- Sr2La2MgO4(O2)2 (#15): r²SCAN shear modulus 54 GPa, Young's modulus 140 GPa
- Bi2Si2O7 (P21/c): r²SCAN net magnetic moment 0.00 μB/atom
- Pt3Bi2Sb (Cmcm): r2SCAN+rVV10 volume 22.1 Å³/atom
- delafossite AuAlO2 (#166), temperature: 300: Boltzmann equation in r2SCAN mean lattice thermal conductivity at 300 K by the Boltzmann equation in r2SCAN 38.98 W/(m K), lattice thermal conductivity in its worst direction at 300 K by the Boltzmann equation in r2SCAN 35.30 W/(m K), ratio of the best direction's lattice thermal conductivity to the worst's at 300 K by the Boltzmann equation in r2SCAN 1.16, mean width of the phonons, as a share of their frequency, at 300 K by the Boltzmann equation in r2SCAN 0.80 %, share of the lattice thermal conductivity that is tunnelling between modes at 300 K by the Boltzmann equation in r2SCAN 0.39 %
- AlSiS3 (#12): HSE06 calculated least direct gap 3.66 eV
- V5P3N (#193): r²SCAN largest atomic moment 0.50 μB, magnetisation 0.00 T, size of the spin polarisation at Fermi level 0.00 %, lead of parallel spins over the best other order -4 meV per magnetic atom
- wurtzite AlP: G0W0@r2SCAN calculated least direct gap by G0W0 with spin-orbit coupling 3.61 eV, calculated excess of the least direct gap over the band gap by G0W0 with spin-orbit coupling 0.58 eV
- TiV2O7 (#5): r2SCAN+U formation energy -2.56 eV/atom
- TaMo3O8 (P1), (100) surface: r²SCAN surface energy 1.41 J/m2
- Bi2Se2S (Pnma): r²SCAN formation energy -0.42 eV/atom
- Cs4Fe3AuAl3H18 (#10): r2SCAN+rVV10 density 3.48 g/cm³, energy above competing phases 40 meV/atom, cohesive energy 2.80 eV/atom
- RuTe2 (#205), temperature: 300, grain: 50: r²SCAN lattice thermal conductivity in its best direction at 300 K by the Boltzmann equation in r2SCAN 17.00 W/(m K), mean lattice thermal conductivity with one isotope of each element at 300 K by the Boltzmann equation in r2SCAN 19.34 W/(m K), share of the heat-carrying phonons' scattering that is by four-phonon collisions at 300 K by the Boltzmann equation in r2SCAN 5.3 %, free path beyond which half of the heat is carried at 300 K by the Boltzmann equation in r2SCAN 58.9 nm, lattice thermal conductivity along a at 300 K by the Boltzmann equation in r2SCAN 17.00 W/(m K), lattice thermal conductivity along b at 300 K by the Boltzmann equation in r2SCAN 17.00 W/(m K)
- CdCl2-type MnCl2, temperature: 300: r2SCAN+U+rVV10 (remark: without scattering by spins) lattice thermal conductivity in its best direction at 300 K by the Boltzmann equation in r2SCAN+U 5.64 W/(m K), mean lattice thermal conductivity with one isotope of each element at 300 K by the Boltzmann equation in r2SCAN+U 4.14 W/(m K), lattice thermal conductivity along a at 300 K by the Boltzmann equation in r2SCAN+U 5.64 W/(m K), lattice thermal conductivity along b at 300 K by the Boltzmann equation in r2SCAN+U 5.64 W/(m K), lattice thermal conductivity along c at 300 K by the Boltzmann equation in r2SCAN+U 1.09 W/(m K)
- GaAlGe2Si4Te2 (#160): r2SCAN+rVV10 density 4.12 g/cm³, cohesive energy 4.07 eV/atom
- (NO)F·3HF (#9): r2SCAN+rVV10 density 2.02 g/cm³, energy above competing phases -31 meV/atom, cohesive energy 3.34 eV/atom
- Ba2CuTeO6 (#12): r2SCAN+U volume 14.2 Å³/atom; vs expt.: Ba2CuTeO6 (I4/m): volume 13.50 Å³/atom (diffraction)
- LiPtIn2 (Fm-3m): r²SCAN volume 17.5 Å³/atom
- AgAlP2Se3S3 (#147): HSE06 net magnetic moment 0.00 μB/atom
- PbCeTeO6 (#19), temperature: 300: Boltzmann equation in r2SCAN mean lattice thermal conductivity at 300 K by the Boltzmann equation in r2SCAN 1.95 W/(m K), lattice thermal conductivity in its worst direction at 300 K by the Boltzmann equation in r2SCAN 1.67 W/(m K), ratio of the best direction's lattice thermal conductivity to the worst's at 300 K by the Boltzmann equation in r2SCAN 1.28, mean width of the phonons, as a share of their frequency, at 300 K by the Boltzmann equation in r2SCAN 2.42 %, share of the lattice thermal conductivity that is tunnelling between modes at 300 K by the Boltzmann equation in r2SCAN 18.91 %
- AgZnIn4 (#97): r²SCAN density 7.91 g/cm³, energy above competing phases 35 meV/atom, cohesive energy 2.33 eV/atom, states at Fermi level 0.35 per eV per atom
- YGe2Si6O (#166): r²SCAN calculated band gap 0.59 eV
- AlTaO4 (#60): r²SCAN lattice thermal conductivity in its best direction at 300 K by the Boltzmann equation in r2SCAN 14.09 W/(m K), ratio of the lattice thermal conductivity to the linear expansion at 300 K in r2SCAN 2.57 MW/m
- Ge9O3N10 (P63/m): r²SCAN net magnetic moment 0.00 μB/atom
- HfNb14O33 (#115): r²SCAN contrast of the reflectance between polarisations at 633 nm 15 points, mean ε2 of the transitions between bands from 800 to 2500 nm 2.3, mean absorption of a small sphere in water from 700 to 1350 nm 26.6 μm² per μm³, mean absorption of a small sphere in water from 400 to 700 nm 5.0 μm² per μm³
- Ag3Ge5As6 (#217): r²SCAN density 6.11 g/cm³, energy above competing phases 19 meV/atom, cohesive energy 3.25 eV/atom
- PbSn2GeTe4 (#6): r2SCAN+rVV10 bulk modulus 26 GPa
- HfTa6Mo5 (#123): phonons alone in r2SCAN, at 300 K mean free path of electrons at 300 K in r2SCAN 5.8 nm
- CaCdSiS4 (#40): r2SCAN+rVV10 density 3.32 g/cm³, energy above competing phases 9 meV/atom, cohesive energy 4.23 eV/atom
- HgBe3F6 (#160), gap: G0W0: the Bethe-Salpeter equation (on r2SCAN's bands, from G0W0's gap) calculated photon energy of the first bright exciton (counted from G0W0's gap) 4.92 eV
- Ti6Sn7O26 (#15), gap: HSE06, wavelength: 589, thickness: 500: an independent-particle absorption spectrum (r2SCAN, shifted to HSE06's gap) calculated height of the onset of absorption above the band gap 0.16 eV, refractive index at 589 nm 2.20, birefringence at 589 nm 0.047
- Be5O4F2 (#38), temperature: 300: Boltzmann equation in r2SCAN mean lattice thermal conductivity in r2SCAN at 300 K 40.0 W/(m K), lattice thermal conductivity in its worst direction at 300 K by the Boltzmann equation in r2SCAN 26.17 W/(m K), ratio of the best direction's lattice thermal conductivity to the worst's at 300 K by the Boltzmann equation in r2SCAN 2.31, mean width of the phonons, as a share of their frequency, at 300 K by the Boltzmann equation in r2SCAN 0.87 %, share of the lattice thermal conductivity that is tunnelling between modes at 300 K by the Boltzmann equation in r2SCAN 0.97 %
- Dy6ZnTiO12 (#8): HSE06 (remark: 4f levels left out) calculated band gap 5.14 eV